First-principles data

r²SCAN gives Ruddlesden–Popper Sr3V2O7 (I4/mmm) (at 3 GPa) a lattice constant a of 3.826 Å, a lattice constant c of 20.03 Å, a density of 5.399 g/cm³, a mean distance to the nearest neighbour of 2.076 Å, a shortest distance from Sr to its first shell of neighbours of 2.468 Å and a longest distance from Sr to its first shell of neighbours of 2.711 Å. Experiment gives Sr3V2O7 (I4/mmm) at ambient pressure a = 3.839, c = 20.262 Å (single crystal, single-crystal diffraction).

GGA-PBEsol gives Zr3Au (P4/mmm) a formation energy of -0.3 eV per atom.

PET-MAD-S 1.6 (machine-learned potential) gives Nb2GeAs3 (P-4m2) a shear modulus (Hill average) of 65.15 GPa, a Young's modulus (Hill average) of 163.6 GPa, an elastic constant C11 of 174.3 GPa, an elastic constant C12 of 95.84 GPa, an elastic constant C13 of 53.98 GPa and an elastic constant C33 of 250.9 GPa.

GAM predicts that trigonal BaCuSeO₆ (P312) (using the BaCuTeO₆ cell parameters) has a density of states within about 0.2 eV of the Fermi level of 0.735 states/eV per atom.

HSE predicts that InBr (Pm-3m) has an electron effective mass of 0.18 electron masses.

vdW-DF2 predicts that LiSr2AgO4 (P4/mmm) has a formation energy of -2.2 eV per atom.

r²SCAN gives orthorhombic PbCl₂ (shear strain of +0.75% between the [010] and [100] directions) a hole mass (harmonic mean over directions) of 1.912 m_e, an energy relative to the unstrained cell of 0.108 meV/atom and a shear stress of 0.171 GPa.

HSE06+D3(BJ) gives alpha-tetrathiafulvalene (C6H4S4) (P21/c) (+1.5% biaxial strain in the (001) plane, other dimensions held) (remark: doubtful) an electron effective mass of 1.38 electron masses.

GGA-PBEsol predicts that tetragonal intermetallic Ni₈Zn (I4/mmm) (uniaxial strain ε = +1% along [110]) has a density of states within about 0.2 eV of the Fermi level of 1.558 states/eV per atom, a spin polarisation near the Fermi level of -69.30 %, a largest spin moment on one atom of 0.511 μB, an energy relative to the unstrained cell of 0.556 meV/atom and a uniaxial stress, positive in tension of 1.595 GPa.

mBEEF gives CdI2-type TiTe₂ a calculated band gap of 0.0 eV. Experiment gives TiTe2 (P-3m1) a band gap of 0 eV (metallic, no gap).

LDA predicts that TiFe2In (P4/mmm) has a magnetic moment of 0.7 μB per atom.

HSE predicts that tetragonal intermetallic TiCr₅Ga₂ (P4̄m2) (remark: doubtful: it includes the strain energy of another functional's geometry) has a formation energy of 0.6 eV per atom.

rev-vdW-DF2 gives rhombohedral La₂Te₂S (R3̄m) a formation energy of -1.7 eV per atom.

r²SCAN predicts that tetragonal intermetallic ScNiGa₅ (P4/mmm) has an elastic constant C33 of 177.9 GPa, an elastic constant C44 of 38.63 GPa, a Poisson's ratio (Hill average) of 0.283, a longitudinal speed of sound in a polycrystal of 4.926 km/s, a transverse speed of sound in a polycrystal of 2.709 km/s and an elastic Debye temperature of 357.1 K.

r2SCAN+D3(BJ) predicts that hexagonal intermetallic Hf₆SnBi₂ (P6̄2m) (uniaxial strain ε = -1.5% along [0001]) has a density of states within about 0.2 eV of the Fermi level of 0.408 states/eV per atom.

BEEF-vdW gives trigonal GeSi₄C (P3m1) a calculated band gap of 0.0 eV.

MS-B86bl predicts that trigonal Sn₉Si₂C (P3m1) (-2.4% uniaxial deformation along [11̄00], cell otherwise fixed) has a density of states within about 0.4 eV of the Fermi level of 0.204 states/eV per atom.

MACE-MPA-0 (machine-learned potential) predicts that monoclinic intermetallic ScAu₆Zn (C2/m) (C2/m-type ordering) has a volume of 18 Å³ per atom.

HSE predicts that monoclinic strontium vanadium oxide (Sr₂V₃O₈) (C2/m) has a calculated band gap of 2.6 eV.

HSE predicts that rhombohedral rubidium indium bismuth hydride (RbInBiH) (R3m) has an electron effective mass of 0.03 electron masses.

HSE gives rhombohedral bismuth ruthenium fluoride (BiRuF₆) (R3̄) a magnetic moment of 0.1 μB per atom.

GGA-PBEsol predicts that cubic intermetallic VMnFeMg (F4̄3m) (remark: doubtful) has an elastic Debye temperature of 469.2 K.

vdW-DF2 gives monoclinic CrAs₃Se₆S₂ (C2/m) a density of states within about 0.4 eV of the Fermi level of 0.400 states/eV per atom, a spin polarisation near the Fermi level of 2.66 % and a largest spin moment on one atom of 2.424 μB.

PBEsol+SOC predicts that cubic vanadium rhodium telluride (VRhTe) (F4̄3m) has a density of states within about 0.2 eV of the Fermi level of 1.342 states/eV per atom, a largest spin moment on one atom of 1.914 μB and a largest orbital moment on one atom, in size of 0.022 μB.